Computed values

## hexagonal TiB2
DFT (PBEsol) results
mean density of states in a window of roughly ±0.2 eV centred on E_F: 0.126 states/eV per atom
ρ_0λ averaged over transport directions: 23.45 10⁻¹⁶ Ω m²
product of resistivity and electron mean free path in the ab plane: 21.43 10⁻¹⁶ Ω m²

## Cd1 F8 Pb3 (Pm-3m, cubic)
DFT (PBEsol) results
formation energy per atom: -2.30 eV atom⁻¹

## Pb1 Se3 Ti1 (P4mm, tetragonal)
DFT (PBE) results
mean density of states in a window of roughly ±0.2 eV centred on E_F: 0.125 states/eV per atom

## WC-type NbN (P-6m2, hexagonal), at a pressure of 1.5 GPa
r2SCAN meta-GGA results
mean density of states in a window of roughly ±0.2 eV centred on E_F: 0.085 states/eV per atom

## rock-salt ScAs (Fm-3m), +2% biaxial strain in the (001) plane, other dimensions held
DFT (PBEsol) results
electrical resistivity at 300 K: 16.8 uOhm cm
lab value: unstrained ScAs (Fm-3m): resistivity 219 μΩ cm (powder, 300 K, four-lead)

## Bi1 Rb1 S2 (R-3m, rhombohedral)
GLLB-SC results
effective mass of electrons: 0.31 mₑ

## bcc Rb, +1.6% isotropic strain within the (111) plane
DFT (PBE) results
product of resistivity and electron mean free path in the ab plane: 25.17 10⁻¹⁶ Ω m²
ρλ along the c-axis: 25.29 10⁻¹⁶ Ω m²

## ordered Sn0.5Si0.5O2 (I-4, tetragonal)
MACE-MPA-0 (machine-learned potential) results
atomic volume: 18.6 Å³/atom